Calculated properties

Compound	Space group	Case	experimental value	Method	Remark	Result
A15 Ti<sub>3</sub>Au	-	-	-	vdW-DF-cx	-	ΔE<sub>f</sub> -0.40 eV atom⁻¹
fluorite calcium difluoride	-	-	refractive index = 1.42 (fluorite, polycrystal, at 2000 nm); CaF2 (Fm-3m): size of the birefringence = 0.0025 (evaporated film, from columnar microstructure, optic axis normal to film)	r2SCANh	of the electrons alone, at long wavelengths	index of refraction (n) 1.46; linear birefringence 0.000
α-nickel monosulfide	-	-	ordered moment = 1.7 μB (nickel arsenide structure, for Ni, low-temperature antiferromagnetic phase)	AM05	-	spin magnetic moment of Ni 0.00 Bohr magnetons
gillespite I (BaFeSi<sub>4</sub>O<sub>10</sub>)	-	-	-	r2SCANh	-	isotropic shear modulus 29.8 GPa; polycrystalline Young's modulus E 80.6 GPa; isotropic Poisson ratio ν 0.353; C<sub>11</sub> 174 GPa; C<sub>12</sub> 98.6 GPa; C<sub>13</sub> 61.4 GPa
scheelite-type barium tungsten oxide	I4<sub>1</sub>/a	-	a = 5.6, c = 12.639 Å (H0_4 type, tetragonal, X-ray diffraction)	DFT-LDA	-	a-axis lattice constant 5.546 Å; unit-cell parameter c 12.278 Å
argyrodite-type Ag<sub>7</sub>AsS<sub>6</sub>	-	-	a = 10.475 Å (diffraction)	vdW-DF2	-	a-axis lattice constant 11.050 Å
orthorhombic RbPSe<sub>6</sub>	Pca2<sub>1</sub>	on the r2SCAN+rVV10 structure	-	G0W0 from PBE	-	calculated bandgap energy 2.77 eV
filled skutterudite CeRu4P12	-	-	a = 8.038 Å (filled skutterudite)	rVV10	-	a-axis lattice constant 8.173 Å
V2GeC	P63/mmc	-	-	r2SCAN+D4	without LO-TO splitting	highest phonon wavenumber at q = 0 (without LO–TO splitting) 671 1/cm
monoclinic NaCeP<sub>2</sub>Se<sub>6</sub>	P2<sub>1</sub>/c	-	-	rev-vdW-DF2	-	a-axis lattice constant 12.126 Å; b lattice parameter 7.686 Å; unit-cell parameter c 11.674 Å; lattice angle β 111.78 degrees
CaTe2O5	P21/c	-	-	B3LYP	-	a-axis lattice constant 9.791 Å; b lattice parameter 5.953 Å; unit-cell parameter c 11.118 Å; lattice angle β 113.34 degrees
B1 lithium hydride	-	-	static permittivity = 13.2 (298 K, lithium-6 isotope)	r2SCAN+rVV10	-	static ε<sub>r</sub> 13.2
tetragonal cobalt difluoride	P4<sub>2</sub>/mnm	-	formation enthalpy = -692.9 kJ/mol (298 K)	DFT (PBE)	-	ΔE<sub>f</sub> -1.72 eV atom⁻¹
monoclinic AsSeI	P2<sub>1</sub>/c	-	-	vdW-DF2	-	ΔE<sub>f</sub> -0.16 eV atom⁻¹
hcp zinc metal	-	-	C33 = 63.5 GPa (hcp, 295 K), C44 = 38.3 GPa (single crystal, 298 K, adiabatic), C66 = 67 GPa (single crystal, 298 K)	DFT (PBE)	-	C<sub>33</sub> 58.7 GPa; C<sub>44</sub> 33.6 GPa; C<sub>66</sub> 61.6 GPa
tetragonal RhSn<sub>2</sub>	I4/mcm	-	volume = 19.37 Å³/atom (diffraction)	SCAN	-	mean atomic volume 19.4 Å³ per atom